Calculated properties

Compound	Symmetry	Method	Result	experimental value
BaRuO3	P321	r2SCAN	calculated smallest valence-to-conduction band separation at the same k-point 0.51 eV	-
Ca2CrO4	Pbam, no. 55	HSE06	calculated smallest valence-to-conduction band separation at the same k-point 2.23 eV; density 3.98 g/cc; decomposition energy ΔE_d (compound minus competing phases) 79 meV/atom	-
SrPdF6	R-3	HSE06	calculated smallest valence-to-conduction band separation at the same k-point 4.56 eV	-
BaTe	P63/mmc	HSE06	calculated smallest valence-to-conduction band separation at the same k-point 2.78 eV; calculated band gap with SOC 2.09 eV	-
orthorhombic-I HfO2	Pbca	HSE06	calculated smallest valence-to-conduction band separation at the same k-point 6.13 eV	HfO2 (monoclinic, P21/c): smallest direct gap = 5.61 eV (powder, 300 K, diffuse reflectance)
KAg2SbS4	I-42m, no. 121	HSE06	calculated smallest valence-to-conduction band separation at the same k-point 2.07 eV	-
(C16H17ONSe)(C16H17O2N)	P1, no. 1	r2SCAN+D4	calculated smallest valence-to-conduction band separation at the same k-point 2.57 eV	-
Sn7O8	P21/c	HSE06	calculated smallest valence-to-conduction band separation at the same k-point 1.42 eV	-